Computed values

ThAsN (I4/mmm) by r²SCAN -> magnetic moment per atom 0.00 Bohr magnetons per atom
BiSeI (Pmmn, orthorhombic) by r2SCAN+rVV10 -> average volume per atom 35.9 A^3/atom [experiment: BiSeI (Pnma): volume 32.34 Å³/atom (293 K, diffraction)]
CuLuS<sub>2</sub> (P3m1, trigonal) by r²SCAN -> electron effective mass in the lightest direction 0.559 mₑ, largest principal value of the conduction-band effective mass tensor 2.334 mₑ, electron effective mass for density of states calculations 2.225 mₑ, vertical energy gap from the conduction band edge to the next band up 2.20 eV, hole effective mass in the lightest direction 0.61 mₑ, hole effective mass in the heaviest direction 1.15 mₑ
NbBiSr<sub>2</sub>O<sub>6</sub> (Pc, monoclinic) by a switching path (energies and Berry phases in r2SCAN) -> ideal switching field 0.9 MV/cm